Formula & Space group & System & Method & Remark & Result & expt. \\
\hline
rock-salt cadmium(II) sulfide & - & - & DFT (PBE) & - & average volume per atom 20.7 Å^3/atom & CdS (F-43m): volume = 24.81 Å³/atom (diffraction) \\
Y3TlZn2 & P-3m1 & - & DFT-LDA & - & electronic DOS in a window of about ±0.4 eV centered on the Fermi energy 0.802 states/eV per atom; alloy formation enthalpy from the Pm$\bar{3}$m parent compounds YTl and YZn 9.288 meV/atom & - \\
A15 AuTa$_{3}$ & Pm$\bar{3}$n & - & PET-MAD-S 1.6 (machine-learned potential) & without LO-TO splitting & ω$_{max}$(Γ) 236 cm⁻¹ & - \\
rhombohedral Zn$_{2}$STe & R3m & - & PET-OMAD-S (machine-learned potential) & - & G$_{VRH}$ 25.29 GPa; Young's modulus E in the Hill approximation 66.26 GPa; C$_{11}$ 100.1 GPa; C$_{12}$ 38.35 GPa; C$_{13}$ 34.51 GPa; C$_{33}$ 107.8 GPa & - \\
trigonal Al$_{3}$AsSb$_{2}$ & P3m1 & +3% [0001] uniaxial strain & DFT (PBEsol) & - & electron effective mass m* 0.08 m₀ & - \\
diamond-cubic germanium & - & - & PBE+D3 & - & Poisson's ratio ν$_{H}$ in the Hill approximation 0.193; polycrystalline longitudinal sound velocity 4.821 km s⁻¹; polycrystalline transverse sound velocity 2.974 km s⁻¹; Θ$_{D}$ (elastic) 339.2 K & Poisson's ratio = 0.28, longitudinal speed of sound = 5.18 km/s (293 K), transverse speed of sound = 3.2 km/s (cubic), Debye temperature = 362 K (value at 0 K) \\
W2NbCN2 & P3m1 & - & r2SCAN meta-GGA & - & enthalpy of formation -0.53 eV atom⁻¹ & - \\
Be2C & Fm-3m & +1.5% biaxial strain in the (001) plane & GW (G₀W₀@PBE) & - & computed min. direct gap 4.965 eV & - \\
zinc-blende SnGe & - & (001) plane strained biaxially by +3% & WC & - & computed VBM–CBM gap 0.00 eV & - \\
hexagonal gallium(III) nitride & - & (0001) plane strained biaxially by -0.75% & PBEsol+D3 & - & E$_{strained}$ − E$_{unstrained}$ 2.041 meV/atom; direction-averaged in-plane stress σ$_{ip}$ (positive for tension) -3.336 GPa & - \\
trigonal LN & - & - & DFT (PBEsol) & - & average volume per atom 10.5 Å^3/atom & volume = 10.62 Å³/atom (300 K, diffraction) \\
tetragonal AlGa$_{2}$N$_{3}$ & I$\bar{4}$m2 & under biaxial strain of +1% in the (001) plane, other dimensions fixed & rVV10 & - & computed min. direct gap 2.258 eV & AlGa2N3 (alloy, P63mc): band gap = 4.09 eV (film, photoluminescence peak) \\
Ta3NbRu4Sb4 & P-43m & - & HSE06 hybrid DFT & - & computed VBM–CBM gap 1.19 eV & - \\
WC-type zirconium monotelluride & - & - & PET-OMat-S (machine-learned potential) & - & lowest optical phonon frequency at Γ (imaginary shown as negative) 204.7 cm⁻¹ & - \\
ZnO & F-43m & +0.75% biaxial strain in the (001) plane & DFT (PBEsol) & - & ρ 5.688 g cm⁻³; average nearest-neighbour interatomic distance 1.976 Å; smallest first-neighbour distance of oxygen 1.976 Å; maximum first-shell O–neighbour separation r$_{max}$ 1.976 Å; strain perpendicular to the (001) plane -1.177 % & unstrained ZnO (zincite, P63mc): density = 5.66 g/cm³ (293 K) \\
zinc-blende cuprous iodide & - & - & GFN1-xTB (tight binding) & - & average volume per atom 29.7 Å^3/atom & volume = 27.74 Å³/atom (diffraction) \\